Calculated properties

Formula, Symmetry, System, Theory, Result, observed
BaSrHfNbO6, Pmmm, -, vdW-DF2, D(E) averaged from about 0.2 eV below to about 0.2 eV above E_F 0.315 states/eV per atom, -
Al₂Ga₃In₃N₈, "Cm, monoclinic", -, DFT-PBE, hole effective mass (harmonic mean over directions) 0.398 m0, -
GaIn₄Sb₅, "R3m, rhombohedral", -1% axial strain in the [112̄0] direction, DFT-PBE, strain averaged over the two transverse directions 0.266 %, -
HfSi₂, "Fddd, orthorhombic", -, DFT-PBE, cell volume per atom 16.2 A^3/atom, HfSi2 (Cmcm): volume = 16.23 Å³/atom (diffraction)
TiMg₂GeO₆, "R3, rhombohedral", "biaxial ε_∥ = -0.5%, (0001) plane", DFT-PBE, lattice strain Δd/d_0 of the (0001) planes 0.312 %, -
MoIrO₅, "Amm2, orthorhombic", "+3% (001) biaxial strain, out-of-plane dimension fixed", DFT-PBE, D(E) averaged from about 0.2 eV below to about 0.2 eV above E_F 0.347 states/eV per atom; E(ε) − E(0) 36.29 meV per atom; half-trace of the in-plane stress tensor (compression negative) 13.79 GPa, -
CoTiSi, "P6̄2m, hexagonal", "biaxial ε_∥ = -3%, (0001) plane", PET-OMat-S (machine-learned potential), E(ε) − E(0) 20.31 meV per atom; half-trace of the in-plane stress tensor (compression negative) -8.938 GPa, -
AlGaO₃, "Cm, monoclinic", "biaxial ε_∥ = +2%, (001) plane", HSE06@PBE, calculated direct band gap 4.841 eV, "AlGaO3 (alloy, R-3c): band gap = 6.45 eV (film, XPS energy-loss onset)"